DFT results

With revPBE, we obtain for C54 titanium disilicide a density of electronic states g(E) within roughly 0.2 eV on either side of the Fermi level of 0.376 states/eV per atom.

Experimentally, unstrained CdTe (F-43m) has a highest zone-centre phonon of 141 cm⁻¹ (Raman scattering). Calculations on zinc-blende cadmium(II) telluride (F-43m) (+1% biaxial strain in the (110) plane, other dimensions held) with PBE (remark: without LO-TO splitting) yield a highest phonon wavenumber at q = 0 (without LO–TO splitting) of 131 1/cm.

With SevenNet-0 (machine-learned potential), we obtain for Ge3SSeTe (P3m1) a formation energy of -0.2 eV atom⁻¹.

With RPBE, we obtain for TaMnNiAl (F-43m) a density of electronic states g(E) within roughly 0.2 eV on either side of the Fermi level of 0.802 states/eV per atom and a Fermi velocity averaged over the Fermi surface of 2.807 10⁵ m/s.

Experimentally, unstrained BiPd (orthorhombic, Cmc21) has a band gap of 0 eV (a metal, no gap). With r²SCAN, we obtain for BiPd (P63/mmc) (+2.4% uniaxial strain along [1-100]) a calculated bandgap energy of 0.0 eV.

In the lab, MgSiO3 (perovskite, Pnma) shows a shear modulus of 175 GPa (298 K). In the lab, MgSiO3 (phase not stated) shows a Young's modulus of 90 GPa (ceramic). Calculations on magnesium metasilicate (MgSiO3) (R32) with MACE-MPA-0+D3(BJ) (machine-learned potential) yield a shear modulus (VRH average) of 124.6 GPa, a Young's modulus (Voigt–Reuss–Hill average) of 313.2 GPa, a C11 of 374.2 GPa, a C12 of 155.9 GPa, a C13 of 109.2 GPa and a C33 of 438.5 GPa.

Experimentally, ScN (Fm-3m) has a volume of 11.39 Å³/atom (diffraction). With PBE, we obtain for rock-salt ScN (Fm-3m) a volume per atom of 12 Å3/atom.

With PBEsol, we obtain for MoNbTi2O8 (C2/m) (-2% biaxial strain in the (010) plane) a maximum distance from O to its first-shell neighbors of 2.031 Å and an out-of-plane strain ε_⊥ for the (010) orientation of 2.229 %.

Measurements on unstrained AgAlS2 (chalcopyrite, I-42d) find a band gap of 3.13 eV. With GW (G₀W₀@PBE), we obtain for silver aluminum disulfide (AgAlS2) (P3m1) (-1% uniaxial strain along [1-100]) a calculated bandgap energy of 2.8 eV.

With LDA, we obtain for SnGe2STe2 (Cm) (+2% uniaxial strain along [010]) a calculated bandgap energy of 0.5 eV.

Calculations on ordered GeS0.25Se0.75 (Pm) (+1% uniaxial strain along [001], other dimensions held) with LDA yield a calculated direct gap E_g,dir of 0.898 eV.

With PBEsol, we obtain for ZrTaCN (P4/mmm) a mass per unit volume of 10.87 g cm⁻³, a mean nearest-neighbour distance of 2.242 Å, a unit-cell edge length a of 3.170 Å, a cell length c of 4.533 Å and a mean distance d_avg of the 6 nearest atoms from the Ta site of 2.250 Å.

Calculations on ordered Si0.25Ge0.75C (P-43m) (-1% uniaxial strain along [001]) with SevenNet-0 (machine-learned potential) yield an energy relative to the unstrained structure of 0.725 meV per atom and a uniaxial stress (tension positive) of -1.983 GPa.

Measurements on unstrained Pt2Si (I4/mmm) find a volume of 15.49 Å³/atom (diffraction). Calculations on β-diplatinum silicide (+1.2% uniaxial strain along [0001]) with r2SCAN+rVV10 yield a volume per atom of 15 Å3/atom.

Experimentally, SnO2 (Pbcn) has a band gap of 3.74 eV (film, optical transmission). Calculations on α-PbO2-type stannic oxide with HSE06 yield a calculated bandgap energy of 3.0 eV.

With PET-MAD-S 1.6+D3(BJ) (machine-learned potential), we obtain for hexagonal cesium magnesium trichloride (P63/mmc) (-0.5% biaxial strain in the (0001) plane) a volume per atom of 27 Å3/atom.

Calculations on a 2D sheet of CdInAlSe4 with PBE+D3(BJ) yield an electron affinity χ of 4.6 eV.

Calculations on CoBi2GeO6 (R3) (-0.75% biaxial strain in the (0001) plane) with PBE yield a net spin moment of 0.3 μB per atom.

Calculations on MgZnO2 (R-3m) (-2.4% biaxial strain in the (0001) plane) with PBE yield a total (electronic + ionic) dielectric constant of 16.

With MACE-MPA-0 (machine-learned potential), we obtain for ordered Mg0.25Cd0.75O (P3m1) a formation energy of -1.5 eV atom⁻¹.

Calculations on TiNbCo6 (P4/mmm) (-1.5% biaxial strain in the (001) plane) with PBEsol yield a volume per atom of 11 Å3/atom.

Calculations on NaLaSn2O6 (Fm-3m) (at 12 GPa) with PBE yield a H − H(P4/mmm) of 69.14 meV per atom.

Calculations on mercury gallium sulfide (HgGa2S4) (Ama2) with HSE06 (remark: doubtful: it includes the strain energy of another functional's geometry) yield an energy per atom referenced to the I-4 atomic arrangement of 53.59 meV per atom.

With PBEsol, we obtain for Ca2Cu (Pnma) a unit-cell edge length a of 5.942 Å, a unit cell dimension b of 4.107 Å, a cell length c of 14.26 Å, a mass per unit volume of 2.743 g cm⁻³, a mean nearest-neighbour distance of 2.796 Å and a distance from calcium to the closest atom in its first coordination shell of 2.939 Å.